AlCuPt in F-43m was studied in DFT (PBEsol), where its mean atomic volume equals 15.3 Å3/atom.
WCr2B3 in Amm2 was studied in PET-OMat-S (machine-learned potential), where its mean atomic volume equals 9.2 Å3/atom.
A nanosheet of PtSSe (+1.6% biaxial strain in its plane) was studied in rev-vdW-DF2, where its energy difference ΔE with respect to the unstrained lattice equals 6.162 meV atom⁻¹ and its mean normal membrane stress (tension positive) equals 1.560 N/m.
Within DFT (PBEsol), WNbSi4 in F222 is found to have an average DOS within approximately ±0.2 eV of the Fermi level of 0.442 states/eV per atom.
Within optB88-vdW, cubic SnK2Cl6 in Fm-3m is found to have an electron effective mass m* of 0.46 m_0.
Al2GeSiO7 in Cm was studied in DFT (PBE), where its calculated energy gap equals 3.48 eV.
Na2Mn3VO8 in R-3m was studied in RPBE+U, where its magnetic moment per atom equals 0.86 μB per atom.
Within r2SCAN meta-GGA, ZnLiCsF4 in P4/mmm (at 2 GPa) is found to have a mean atomic volume of 15.4 Å3/atom.
Fe2MgO4 in I4_1/amd was studied in PBEsol+U, where its magnetic moment per atom equals 0.00 μB per atom. Measurements on Fe2MgO4 (spinel, Fd-3m) find a saturation moment per atom of 0.157 μB (0 K).
Within LAK, ordered W0.75Mo0.25S3 in P4/mmm (remark: doubtful: it includes the strain energy of another functional's geometry) is found to have a formation energy per atom of 0.00 eV atom⁻¹.
Within revTPSS, NiAs-type CrSb is found to have a calculated energy gap of 0.00 eV. In the lab, it shows a band gap of 0 eV (metallic, no gap).
Within PBE+D3(BJ), Be3CS in P3m1 (-2.4% biaxial strain in the (0001) plane) is found to have a cell length a of 3.048 Å, a c lattice constant of 5.961 Å, a mass density of 2.462 g cm⁻³, a mean nearest-neighbour distance of 1.875 Å, a smallest first-neighbour distance of beryllium of 1.831 Å and a maximum distance from Be to its first-shell neighbors of 2.337 Å.
ordered Al0.25Ga0.75Sb in P-43m (-2.4% uniaxial strain along [111]) was studied in PET-MAD-S 1.6+D3(BJ) (machine-learned potential), where its mean atomic volume equals 28.2 Å3/atom.
A sheet of Fe2STe (+1.2% uniaxial strain in its plane, at right angles to a shortest lattice vector) was studied in DFT (PBEsol) (remark: doubtful), where its in-plane transverse strain equals 0.107 %.
Nb4Ta2S15 in Cm was studied in r2SCAN meta-GGA, where its mass density equals 4.147 g cm⁻³, its mean nearest-neighbour distance equals 2.388 Å, its cell length a equals 15.38 Å, its b-axis lattice constant equals 8.553 Å, its c lattice constant equals 8.578 Å and its interaxial angle β in the conventional cell equals 120.4 deg.
Within PET-OMat-S (machine-learned potential), VTaB2 in R-3m (remark: without LO-TO splitting) is found to have a maximum zone-center phonon frequency (no LO-TO splitting) of 675 cm^-1.
Within PET-OMat-S (machine-learned potential), AlInScN3 in I4mm (+1% biaxial strain in the (001) plane) is found to have an energy difference ΔE with respect to the unstrained lattice of 1.919 meV atom⁻¹ and an average of the two in-plane principal stresses (tension taken as positive) of 2.694 GPa.
WNbS3Se in P3m1 was studied in SCAN, where its average DOS within approximately ±0.2 eV of the Fermi level equals 0.448 states/eV per atom.
Within HSE06@PBE, Zn2SiO4 in I-42d (+1.5% biaxial strain in the (001) plane) is found to have a calculated energy gap of 4.60 eV. In experiments on unstrained Zn2SiO4 (willemite, R-3), the band gap is 5.4 eV.
Cd2Ni3Co3N2 in P-4m2 was studied in PET-OMat-S (machine-learned potential) (remark: without LO-TO splitting), where its maximum zone-center phonon frequency (no LO-TO splitting) equals 576 cm^-1.
Within SevenNet-0 (machine-learned potential), Zr2NbO6 in Immm is found to have a B_0 of 209 GPa.
Within PBE+D3, As4S3Se3 in Cm (-2.25% biaxial strain in the (100) plane) is found to have a calculated energy gap of 0.57 eV. Experiment gives unstrained As4S3Se3 (amorphous) an optical gap of 2.0 eV.
Ag2CdSn in P3m1 (+3% biaxial strain in the (10-10) plane, other dimensions held) was studied in DFT (PBE), where its average DOS within approximately ±0.2 eV of the Fermi level equals 0.362 states/eV per atom, its mean magnitude of the group velocity on the Fermi surface equals 8.937 10⁵ m/s and its average of the two in-plane principal stresses (tension taken as positive) equals 2.854 GPa.
AlGaBN3 in Cmcm was studied in rev-vdW-DF2, where its mean atomic volume equals 10.1 Å3/atom.